Calculated properties

formula & space group & system & theory & remark & computed band gap [eV] & expt. \\
\hline
Co4 Ta1 Zr1 & F-43m & - & DFT (LDA) & - & 0.00 & - \\
S1 Se1 Sn1 & P2/m & isolated sheet, 1 layer & HSEsol & - & 1.72 & S1 Se1 Sn1 (alloy, P-3m1): band gap = 1.59 eV (nanostructure, diffuse reflectance) \\
As1 Ga2 N1(11-20) slab & R3m & 7.2 Å film & WC & - & 0.58 & - \\
ordered Cs$_{0.5}$Rb$_{0.5}$NaCuP & Pm & - & DD-RSH-CAM & - & 1.77 & - \\
Mo1 N2 Zr1(010) slab & Pnma & 4.5 Å film & DFT-HSE06 & - & 0.00 & - \\
BaMg2Ag4Zn & R-3m & - & optB88-vdW & - & 0.00 & - \\
Co1 Sn2(101) slab & I4/mcm & 4.1 Å film & r2SCAN+rVV10 & - & 0.00 & - \\
CuBi2S4 & C2/m & - & DFT-PBEsol & - & 0.00 & - \\
Ag1 Rh2 Sc3 & P4/mmm & - & BEEF-vdW & - & 0.00 & - \\
ordered GaP$_{0.4}$As$_{0.2}$Sb$_{0.4}$(100) slab & Imm2 & 8.1 Å film & DFT-PBEsol & - & 0.51 & - \\
GeI2 & P-3m1 & sheet, 2 layers & DFT-HSE06 & - & 2.74 & - \\
Mn1 Mo1 V6 & Cmmm & - & DFT-r2SCAN & - & 0.00 & - \\
Bi1 Li1 Sr1(100) slab & Pnma & 8.1 Å film & DFT-HSE06 & doubtful: the cells may differ in a second way, such as a distortion that only some of them made, so their differences needn't come from the stated change & 0.87 & - \\
Ba1 Ge1 Pd2(11-20) slab & R-3m & 4.4 Å film & rMS-RPBEl & - & 0.00 & - \\
Al4 Ni1 Pt1 Ru2(110) slab & P4mm & 10.6 Å film & DFT-r2SCAN & - & 0.00 & - \\
Bi2 C1 Ti6(101) slab & I4/mmm & 14.5 Å film & SOGGA & - & 0.00 & - \\